Simulation summary

zinc-blende ZnS (F$\bar{4}$3m), (110) surface, 9.5 Å thick by PBEsol → average distance from each atom to its closest neighbor 2.277 Å, film thickness measured between the outermost atomic centers 7.857 Å, minimum distance between any two atoms 2.243 Å
Hf$_{4}$Zr$_{2}$Ni$_{3}$Pt$_{3}$Ge$_{6}$ (Pmm2) by PBE (remark: doubtful: it includes the strain energy of another functional's geometry) → formation energy -0.9 eV per atom
hexagonal GaP, (10$\bar{1}$0) surface, 13.4 Å thick by HSE06@PBE → ionization potential 5.7 eV; vs expt.: GaP (F-43m): ionisation energy 6.01 eV
LaGe$_{2}$TaO$_{8}$ (I$\bar{4}$m2) by PBEsol → calculated density 6.508 g cm⁻³, average distance from each atom to its closest neighbor 1.844 Å, unit cell dimension a 6.973 Å, c-axis lattice parameter 6.225 Å, average distance d$_{avg}$ from Ge to the 4 nearest atoms 1.768 Å
demicheleite-(Cl) (BiSCl) by PBE+D3(BJ) → calculated density 6.054 g cm⁻³, average distance from each atom to its closest neighbor 2.730 Å, unit cell dimension a 7.779 Å, unit-cell parameter b 3.987 Å, c-axis lattice parameter 9.780 Å, average distance d$_{avg}$ from Cl to the 2 nearest atoms 2.920 Å; vs expt.: density 6.04 g/cm³ (298 K, X-ray), a = 7.7, b = 4, c = 9.87 Å (diffraction, on the paper's own axes)
MnAlGe, (001) film, about 12 Å thick by PBE → mean density of states in a window of roughly ±0.2 eV centred on E$_{F}$ 0.474 states/eV per atom, spin polarization near the Fermi level 1.45 %, maximum local spin moment 2.035 μ_B
BiSbSeTe$_{2}$ (R3m) by PBE+D3(BJ) → unit cell dimension a 4.253 Å, c-axis lattice parameter 29.33 Å, calculated density 7.212 g cm⁻³, average distance from each atom to its closest neighbor 2.992 Å, mean interlayer d-spacing 9.775 Å
Sn$_{9}$Si$_{3}$O$_{16}$ (C222), H$_{i}^{0}$, supercell of 28 atoms by r2SCAN (remark: doubtful) → total magnetic moment per cell 0.500 μ_B, maximum local spin moment 0.132 μ_B